With GGA-PBE, we obtain for SrAlGe (P$\bar{6}$m2, no. 187) a formation energy of -0.46 eV per atom.
With r²SCAN, we obtain for 3C-gallium phosphide a volume of 20.3 Å³ per atom. As measured, it has a volume of 20.24 Å³/atom (diffraction).
Calculations on VC$_{2}$ (P6/mmm, no. 191) (on the lattice of VB2) with GGA-PBEsol yield a density of states within about 0.2 eV of the Fermi level of 0.659 states/eV per atom, a mean Fermi velocity of 5.499 10⁵ m/s, a largest spin moment on one atom of 0.000 μB, a Drude plasma energy (mean over directions) of 8.974 eV, a Drude plasma energy (in the basal plane) of 9.036 eV and a Drude plasma energy (along c) of 8.848 eV.
Calculations on zinc oxide (F$\bar{4}$3m, no. 216) (+1.5% biaxial strain in the (001) plane) with GW (G0W0 from PBE) yield a computed smallest direct gap of 1.707 eV. When unstrained ZnO (zinc blende, F-43m) is measured, the band gap is 3.27 eV.
With GW (G0W0 from PBE), we obtain for B1 magnesium selenide a computed band gap of 2.97 eV. As measured, MgSe (zinc blende, F-43m) has a band gap of 4.05 eV (300 K).
Calculations on calcite calcium carbonate (R$\bar{3}$c, no. 167) (-0.8% biaxial strain in the (0001) plane) with GGA-PBEsol yield a lattice constant a of 4.967 Å, a lattice constant c of 17.04 Å, a density of 2.738 g/cm³, a mean distance to the nearest neighbour of 1.504 Å, a shortest distance from O to its first shell of neighbours of 1.294 Å and a longest distance from O to its first shell of neighbours of 1.294 Å. Measurements on unstrained CaCO3 (calcite, R-3c) find a = 4.985, c = 17.062 Å (X-ray powder diffraction). Measurements on unstrained CaCO3 (trigonal (marble), R-3c) find a density of 2.71 g/cm³.
Calculations on CsAu$_{2}$ (P6/mmm, no. 191) with GGA-PBEsol (remark: doubtful) yield an electron-phonon coupling constant λ of 0.218.
With r²SCAN, we obtain for NaLi$_{5}$S$_{3}$ (Imm2, no. 44) a hole mass (harmonic mean over directions) of 0.834 m_e.
With r²SCAN, we obtain for Be (P63/mmc) (+2.4% uniaxial strain along [0001], other dimensions held) (remark: doubtful) an energy relative to the unstrained cell of 5.661 meV/atom.
With GGA-PBEsol, we obtain for AlB2-type scandium diboride a formation energy of -0.89 eV per atom. In the lab, it shows a formation enthalpy of -307 kJ/mol (298 K, solute-solvent drop calorimetry).
With GFN1-xTB (tight binding), we obtain for ordered Ge$_{0.25}$Si$_{0.75}$ (P3m1, no. 156) (-1.5% uniaxial strain along [0001], other dimensions held) a hole mass (harmonic mean over directions) of 0.320 m_e, an energy relative to the unstrained cell of 2.676 meV/atom and a uniaxial stress, positive in tension of -2.570 GPa.
With r2SCAN+SOC, we obtain for IrAl$_{3}$ (P6$_{3}$/mmc, no. 194) a density of states within about 0.2 eV of the Fermi level of 0.207 states/eV per atom.